Calculated properties

Sr₂CaWO₆ [P2₁/c], at the r2SCAN geometry by r2SCANh → theoretical band gap E_g 4.41 eV; vs observed: band gap 3.51 eV (double perovskite, powder, optical gap quoted from earlier work)
Sm₂Mn₃Sb₄S₁₂ [C2/m] by HSE06, corrected for spin-orbit coupling (remark: 4f levels left out) → theoretical band gap E_g 1.72 eV; vs observed: optical gap 1.5 eV
CdI2-type GeI₂, structure relaxed with r2SCAN+rVV10 by DD-RSH-CAM with spin-orbit coupling → theoretical band gap E_g 2.69 eV; vs observed: band gap 2.59 eV (optical measurement)
SrO₂ [I4/mmm] by optB86b-vdW → theoretical band gap E_g 2.99 eV
natrotantite (Na₂Ta₄O₁₁) by HSE06 → theoretical band gap E_g 5.04 eV; vs observed: band gap 4.1 eV (powder, UV-vis diffuse reflectance)
B1 PbS by B3LYP → theoretical band gap E_g 1.52 eV; vs observed: band gap 0.4 eV (298 K)
BaHgS₂ [Pmc2₁], structure relaxed with r2SCAN+rVV10 by r2SCAN0 → theoretical band gap E_g 2.78 eV
RbTbSe2 [R-3m], on the r2SCAN+rVV10 structure by G₀W₀@r2SCAN (remark: 4f levels left out) → theoretical band gap E_g 3.51 eV
monoclinic LaPO₄ by r2SCAN0 → theoretical band gap E_g 8.73 eV; vs observed: band gap 8.7 eV
Li₂B₄O₇ [I4₁cd] by HSE06 → theoretical band gap E_g 7.50 eV; vs observed: optical gap 7.3 eV (absorption edge)
P₂Se₅ [P2₁/c] by revTPSS → theoretical band gap E_g 1.36 eV
Ba₆SbB₃S₁₂ [P2₁/c] by rVV10 → theoretical band gap E_g 2.51 eV
TiS₃ [P2₁/m], structure relaxed with r2SCAN+rVV10 by B3LYP (remark: it relaxed far from the starting structure) → theoretical band gap E_g 1.56 eV; vs observed: band gap 1.3 eV
LiCrGe₂O₆ pyroxene by r2SCAN0 → theoretical band gap E_g 6.23 eV
t-Te, structure relaxed with r2SCAN+rVV10 by QSGW with the vertex → theoretical band gap E_g 0.56 eV; vs observed: band gap 0.33 eV
phenacite-type Zn₂GeO₄, at the r2SCAN geometry by B3LYP → theoretical band gap E_g 4.33 eV; vs observed: band gap 4.4 eV (powder, diffuse reflectance)
RbSc(SeO₃)₂ [P6₃mc] by RPBE → theoretical band gap E_g 4.11 eV; vs observed: optical gap 4.9 eV (298 K, UV-vis diffuse reflectance)
perovskite BaZrS₃ [Pnma], structure relaxed with r2SCAN+rVV10 by G₀W₀@r2SCAN, plus r2SCAN's shift by spin-orbit coupling → theoretical band gap E_g 2.02 eV; vs observed: band gap 1.73 eV (perovskite, direct, UV-Vis and photoluminescence)
euclase (BeAlSiO₄(OH)) by B3LYP → theoretical band gap E_g 7.77 eV
VMoO₅ [P4/n], cell and atomic positions from r²SCAN+U+rVV10 by HSE06 → theoretical band gap E_g 3.15 eV; vs observed: optical gap 0.9 eV (direct allowed extrapolation, lower of two edges, photoacoustic spectroscopy)
Na₂ZnSn₂S₆ [Fdd2], structure relaxed with r2SCAN+rVV10 by G₀W₀@HSE06 → theoretical band gap E_g 3.65 eV; vs observed: band gap 2.71 eV (orthorhombic)
chalcopyrite AgAlSe₂ [I4̄2d], at the r2SCAN geometry by LC-ωPBE → theoretical band gap E_g 7.00 eV; vs observed: band gap 2.55 eV (chalcopyrite)
Ag₂PdO₂ [Immm] by PBE0 → theoretical band gap E_g 1.69 eV
Y3Ga5O12 [Ia-3d], on the r2SCAN structure by TASK → theoretical band gap E_g 5.38 eV; vs observed: band gap 6.6 eV (garnet, 298 K)